Computed values

| compound | symmetry | case | experiment | functional | remark | result |
|---|---|---|---|---|---|---|
| MoW2S6 | Cm | sheet, 2 layers | - | PBE+D3(BJ) | - | orientationally averaged effective hole mass (harmonic average) 1.055 m_0 |
| Pb1 Se2 Sn1 Te1 | R3m | Br_Te center, sublattice concentration 1/7 | - | r2SCAN+rVV10 | - | density of electronic states g(E) within roughly 0.4 eV on either side of the Fermi level 0.417 states/eV per atom |
| Pt1 S4 Te4 Zr3 | Pm | neutral V_Zr center (site 2 of 3), simulation box of 24 atoms | - | rev-vdW-DF2 | - | density of electronic states g(E) within roughly 0.4 eV on either side of the Fermi level 0.304 states/eV per atom |
| B1 silver bromide | - | neutral V_Ag center, supercell size: 32 atoms, chemical potential limit: Ag-rich | - | LDA | doubtful: it includes the strain energy of another functional's geometry | formation energy E_f 0.03 eV |
| ZrTi5N6 | C2/m | (100) surface, 19.5 Å film | - | GGA-PBE | - | WF 2.99 eV |
| ordered KTa₀.₅Nb₀.₅O₃ | Pm | - | KTa0.5Nb0.5O3 (alloy): band gap 3.6 eV | HSEsol | - | calculated largest energy gap near the Fermi level 3.123 eV; calculated ε(lowest unoccupied) − ε(highest occupied) 3.123 eV |
| As1 P2 Sb1 | P1 | free-standing 2D crystal, 1-layer-thick film | - | SevenNet-l3i5+D3(BJ) (machine-learned potential) | - | cleaving energy 0.68 J m-2 |
| CoNiB2 | Amm2 | (010) surface, 5.8 Å film | - | LDA | - | WF 5.11 eV |
| scandium tantalate | Pc | F_O center (site 4 of 4), doped with 6.25% fluorine | - | GGA-PBE | - | calculated largest energy gap near the Fermi level 3.013 eV; calculated ε(lowest unoccupied) − ε(highest occupied) 0.000 eV |
| In3 N6 Sc2 Y1 | C2/m | (100)-oriented surface, 20.9 Å thin film | - | GGA-PBE | doubtful: it includes the strain energy of another functional's geometry | γ_surf 0.99 J m-2 |
| Co1 Cu2 | I4/mmm | - | - | LDA | - | density of electronic states g(E) within roughly 0.2 eV on either side of the Fermi level 0.883 states/eV per atom; mean Fermi velocity ⟨vF⟩ 3.334 10⁵ m/s; spin polarisation near the Fermi level -60.66 %; largest local magnetic moment (spin contribution) 1.476 μB |
| tetragonal stannous fluoride | - | (001)-oriented surface, 6.2 Å thin film | - | GGA-PBEsol | - | nearest-neighbor distance averaged over all atoms 2.129 Å; z_max − z_min of the slab's atomic positions 4.309 Å; shortest interatomic distance 2.060 Å |
| ordered Cd₀.₅Hg₀.₅Se₀.₅Te₀.₅ | P3m1 | (112̄0)-oriented surface, 9.1 Å thin film | - | LDA | - | ionization energy 5.65 eV |
| Co1 Mn1 Ti1 V1 | P4mm | - | - | GGA-PBEsol | - | net magnetic moment μ 0.17 Bohr magnetons per atom |
| CdBiS2Cl | Pnma | - | - | MACE-MPA-0+D3(BJ) (machine-learned potential) | - | enthalpy of formation -0.81 eV per atom |
| Ni2GeSi | Pmm2 | - | - | LDA | - | density of electronic states g(E) within roughly 0.2 eV on either side of the Fermi level 0.311 states/eV per atom; mean Fermi velocity ⟨vF⟩ 5.773 10⁵ m/s |
| Ag | - | (0001) film, about 10 Å thick, with In for the outermost Ag | - | RPBE+D3+SOC | doubtful | density of electronic states g(E) within roughly 0.2 eV on either side of the Fermi level 0.378 states/eV per atom |
| ordered Zr₃Co₂Ge₀.₅Si₂.₅ | Cm | Sc_Zr center (site 6 of 6), doped with 8.33% scandium | - | r²SCAN | - | density of electronic states g(E) within roughly 0.4 eV on either side of the Fermi level 0.659 states/eV per atom |
| Ga5AlP6 | P3m1 | Zn substituting for Al, 1 in 4 | - | r²SCAN | doubtful | total spin magnetic moment of the cell 0.333 μB; largest local magnetic moment (spin contribution) 0.030 μB |
| monoclinic lanthanum niobate | - | neutral V_O center (4-fold site), simulation box of 24 atoms | undoped LaNbO4 (monoclinic fergusonite, C2/c): band gap 4.35 eV (powder, UV-vis diffuse reflectance) | GGA-PBE | - | calculated largest energy gap near the Fermi level 2.619 eV; calculated ε(lowest unoccupied) − ε(highest occupied) 0.865 eV |
| Sb2 Se2 Te1 | - | neutral V_Sb center (next to 3 Se and 3 Te) in a sheet, supercell of 35 atoms at an in-plane biaxial strain of +1.5% | - | GGA-PBE | - | z_max − z_min of the atomic positions 6.932 Å; average outward relaxation of the first-neighbor shell around the defect 0.004 Å; max. displacement of host atoms 0.241 Å |
| Mo2 W5 | C2/m | (110)-oriented surface, 4.3 Å thin film | - | GGA-PBEsol | - | calculated energy band gap 0.00 eV |
| ordered Ba₀.₅Ca₀.₅F₂ | R3̄m | (112̄0)-oriented surface, 6.3 Å thin film | - | GGA-PBE | - | nearest-neighbor distance averaged over all atoms 2.393 Å; z_max − z_min of the slab's atomic positions 4.356 Å; shortest interatomic distance 2.274 Å |
| cubic perovskite rubidium magnesium fluoride | - | neutral V_Rb center, simulation box of 40 atoms | - | GGA-PBEsol | doubtful | total spin magnetic moment of the cell 0.177 μB; largest local magnetic moment (spin contribution) 0.008 μB |